DFT results

formula & space group & system & method & bulk elastic modulus [GPa] & experiment \\
\hline
niobium phosphide (NbP) & P6$_3$/mmc, #194 & NiAs-type before relaxation & PET-MAD-S 1.6 (machine-learned potential) & 171 & NbP (I41md): bulk modulus 207 GPa (synchrotron XRD in a diamond anvil cell) \\
CdSnAsBi & R3m, #160 & - & PET-OMAD-S (machine-learned potential) & 38 & - \\
NaAuClBr & R3m, #160 & - & MACE-MPA-0 (machine-learned potential) & 23 & - \\
intermetallic CoCuAl$_2$ & Fm-3m, #225 & - & MACE-MPA-0 (machine-learned potential) & 166 & - \\
In$_7$AlP$_3$Sb$_5$ & P3m1, #156 & - & PET-OMat-S (machine-learned potential) & 43 & - \\
ordered W$_{0.25}$Mo$_{0.75}$N & P6$_3$mc, #186 & - & PBEsol & 375 & - \\
wurtzite GaAs & P6$_3$mc, #186 & - & PBEsol & 69 & GaAs (zincblende, F-43m): bulk modulus 74.8 GPa \\
intermetallic NiPd & P4mm, #99 & - & MEAM (force field) & 188 & - \\
KI & Fm-3m & - & r²SCAN & 13 & bulk modulus 12.7 GPa (4.2 K) \\
α-MoSi2 & I4/mmm & - & PET-OMat-S (machine-learned potential) & 203 & bulk modulus 188.7 GPa (tetragonal, 298 K, about 95% dense, 5.966 g/cc) \\
Ga$_6$P$_5$As & C222, #21 & - & GFN1-xTB (tight binding) & 67 & - \\
TlKAs$_2$F$_{12}$ & P-1, #2 & - & PBEsol & 13 & - \\
ordered Cd$_{0.5}$Hg$_{0.5}$Se & P-4m2, #115 & - & PET-OMat-S (machine-learned potential) & 42 & - \\
SnSi$_2$C$_3$ & P3m1, #156 & - & MACE-MPA-0 (machine-learned potential) & 173 & - \\
cubic PbTiO$_3$ & - & - & MACE-MPA-0 (machine-learned potential) & 176 & PbTiO3 (tetragonal perovskite, P4mm): bulk modulus 82.4 GPa (Birch-Murnaghan fit, K0' assumed 4.0, X-ray diffraction compression) \\
CoNi$_3$Ge$_2$Si$_2$ & Pm, #6 & - & PET-OMat-S (machine-learned potential) & 157 & - \\